Calculated properties

Within PET-OMAD-S (machine-learned potential), the tantalum molybdenum nitride Ta2MoN3 (P-6m2, #187) is found to have an average volume per atom of 10 A^3/atom. Within r2SCAN, bcc wolfram (under biaxial strain of -1% in the (001) plane) is found to have an average volume per atom of 16 A^3/atom. As measured, unstrained W (Im-3m) has a volume of 15.85 Å³/atom (diffraction). Y2C (yttrium hypocarbide) (R-3m, #166) was studied in PBE, where its average volume per atom equals 23 A^3/atom. As measured, it has a volume of 22.71 Å³/atom (diffraction). Within WC, zinc-blende boron monophosphide (under biaxial strain of -1.5% in the (001) plane) is found to have an average volume per atom of 12 A^3/atom. Experimentally, unstrained BP (F-43m) has a volume of 11.68 Å³/atom (diffraction).